{"compound": "Hf3NbC2N2", "space_group": "R-3m", "method": "MS-B86bl", "remark": "doubtful: the k-mesh, or the interpolation on it, may be too coarse", "DOS within ~0.2 eV of EF [states/eV per atom]": 0.280}
{"compound": "Fe₇Co₂Al₃", "space_group": "Immm", "system": "Immm order with 33% unlike pairs", "method": "PBEsol", "theoretical electronic band gap [eV]": 0.00}
{"compound": "Li2O", "space_group": "Pnma", "system": "+1.5% uniaxial strain along [001], other dimensions held", "observed": "unstrained Li2O (Fm-3m): optical gap 6.6 eV (optical absorption)", "method": "HSE06", "theoretical electronic band gap [eV]": 7.36}
{"compound": "Ag3CuBr8", "space_group": "R-3m", "method": "r2SCAN", "ΔHf [eV per atom]": -0.34}
{"compound": "Ti₂CN", "space_group": "C2/m", "system": "-3% uniaxial strain along [100]", "method": "GFN1-xTB (tight binding)", "atomic volume [A^3/atom]": 9.4}
{"compound": "Ba₂CaSe₂F₂", "space_group": "P-4m2", "method": "r2SCAN", "second-order elastic constant C33 [GPa]": 67.59, "second-order elastic constant C44 [GPa]": 20.79, "νH": 0.309, "aggregate compressional wave velocity VP [km s⁻¹]": 3.960, "polycrystalline shear wave velocity [km s⁻¹]": 2.080, "θD^el [K]": 231.1}
{"compound": "yttrium ruthenate", "space_group": "Fd-3m", "system": "-1.5% uniaxial strain along [001]", "observed": "unstrained Y2Ru2O7 (cubic pyrochlore, Fd-3m): ordered moment 1.36 μB (for Ru, neutron powder diffraction)", "method": "HSE06", "remark": "doubtful: the cells may be in different spin or electronic states, so their differences needn't come from the stated change", "max. atomic spin moment ms [Bohr magnetons]": 0.064}
{"compound": "MnSnSe₄", "space_group": "P2/m", "system": "spins 90° spiral", "method": "rVV10", "DOS within ~0.4 eV of EF [states/eV per atom]": 0.389, "max. atomic spin moment ms [Bohr magnetons]": 2.821}
{"compound": "kyanite (Al₂SiO₅)", "space_group": "P-1", "system": "-1.2% biaxial strain in the (100) plane", "observed": "unstrained Al2SiO5 (kyanite, P-1): band gap 9.4 eV (300 K, normal-incidence specular reflectance)", "method": "HSE06", "theoretical minimum vertical band gap [eV]": 8.029}
{"compound": "Co₂Ga₂Se₅", "space_group": "P-3m1", "method": "rVV10", "net spin moment [μB per atom]": 0.22}
{"compound": "AuCu3Sn4", "space_group": "C2/m", "system": "-0.8% biaxial strain in the (100) plane", "method": "r2SCAN", "DOS within ~0.2 eV of EF [states/eV per atom]": 0.304, "strain-induced change in total energy [meV atom⁻¹]": 1.516, "average in-plane normal stress (+ tensile, − compressive) [GPa]": -1.392}
{"compound": "CrBi₄Te₇", "space_group": "C2/m", "system": "-0.8% biaxial strain in the (010) plane", "method": "CHGNet 0.3.0 (machine-learned potential)", "strain-induced change in total energy [meV atom⁻¹]": 0.315, "average in-plane normal stress (+ tensile, − compressive) [GPa]": -0.181}
{"compound": "carbon ditelluride", "space_group": "Pbcn", "system": "-1.6% biaxial strain in the (001) plane", "method": "LDA", "remark": "doubtful", "me* [m0]": 0.62}
{"compound": "Ta₂WFe", "space_group": "P4/mmm", "system": "spins alternating (100) planes", "method": "r2SCAN-L", "DOS within ~0.4 eV of EF [states/eV per atom]": 0.734, "max. atomic spin moment ms [Bohr magnetons]": 0.932}
{"compound": "ScInPbCl₆", "space_group": "P312", "system": "+0.5% uniaxial strain along [0001]", "method": "Hartree-Fock", "theoretical minimum vertical band gap [eV]": 10.15}
{"compound": "Pb3ZnTaNbO9", "space_group": "P3m1", "method": "HSE06", "density ρ [g/cm3]": 9.060, "average distance from each atom to its closest neighbor [Å]": 2.052, "unit cell dimension a [Å]": 5.725, "c-axis lattice parameter [Å]": 7.134, "mean Pb-site bond distance (CN = 12) [Å]": 2.901}
{"compound": "CsLiZrF₆", "space_group": "P312", "method": "HSE06", "theoretical electronic band gap [eV]": 9.19}
{"compound": "BiGaWO6", "space_group": "P312", "method": "DD-r2SCANH", "theoretical minimum vertical band gap [eV]": 3.195}
{"compound": "MgHg2STe2", "space_group": "Cm", "method": "PET-OMAD-S (machine-learned potential)", "polycrystalline shear modulus in the Voigt-Reuss-Hill approximation [GPa]": 12.40, "Young's modulus (Voigt–Reuss–Hill average) [GPa]": 33.90, "νH": 0.366, "aggregate compressional wave velocity VP [km s⁻¹]": 3.022, "polycrystalline shear wave velocity [km s⁻¹]": 1.387, "θD^el [K]": 148.8}
{"compound": "Y₄Ag₂ZnGa", "space_group": "R-3m", "system": "+3.38% shear strain between [1-100] and [11-20]", "method": "LDA", "DOS within ~0.2 eV of EF [states/eV per atom]": 0.950}
{"compound": "Nb7Mo", "space_group": "P4/mmm", "method": "SevenNet-0 (machine-learned potential)", "B0 [GPa]": 192}
{"compound": "Nb₂V₂C₃", "space_group": "C2/m", "method": "SCAN+rVV10", "DOS within ~0.2 eV of EF [states/eV per atom]": 0.493}
{"compound": "Ga₃Al₅N₇P", "space_group": "P3m1", "system": "+2.25% shear strain between [1-100] and [0001]", "method": "HSE06", "theoretical electronic band gap [eV]": 0.00}
{"compound": "TlPtBiO6", "space_group": "P312", "method": "HSE06", "remark": "doubtful: it includes the strain energy of another functional's geometry", "ΔHf [eV per atom]": -0.64}
{"compound": "AlB2-type YB2", "space_group": "P6/mmm", "observed": "density 5.07 g/cm³ (AlB2 type, X-ray density), a = 3.298, c = 3.843 Å (hexagonal)", "method": "PBEsol", "density ρ [g/cm3]": 5.173, "average distance from each atom to its closest neighbor [Å]": 2.156, "unit cell dimension a [Å]": 3.273, "c-axis lattice parameter [Å]": 3.823, "mean Y-site bond distance (CN = 12) [Å]": 2.688}
{"compound": "Ti₃RuCoCu", "space_group": "I4/mmm", "system": "-1.5% biaxial strain in the (001) plane", "method": "r2SCAN", "net spin moment [μB per atom]": 0.09}
{"compound": "CdI₃", "space_group": "C2", "system": "+0.8% biaxial strain in the (100) plane", "method": "HSE06", "theoretical electronic band gap [eV]": 2.77}
{"compound": "Nb₃MoAs₆", "space_group": "Cm", "method": "TASK", "theoretical electronic band gap [eV]": 0.00}
{"compound": "TiNbSn₂As₂", "space_group": "P4mm", "method": "HSE06", "theoretical electronic band gap [eV]": 0.00}
{"compound": "Bi2Ir2O7", "space_group": "Fd-3m", "system": "+1.5% biaxial strain in the (111) plane", "method": "PBEsol", "R(589 nm) [%]": 18.14, "index of refraction at 589 nm": 2.413, "589 nm extinction coefficient": 0.377, "index of refraction at 193 nm": 1.710, "193 nm extinction coefficient": 1.628}
{"compound": "Sc₅YN₆", "space_group": "P4/mmm", "method": "r2SCAN", "remark": "doubtful", "me* [m0]": 0.24}
{"compound": "indium monoselenide", "space_group": "C2/m", "system": "-1.5% biaxial strain in the (100) plane", "method": "optPBE-vdW", "atomic volume [A^3/atom]": 28.2}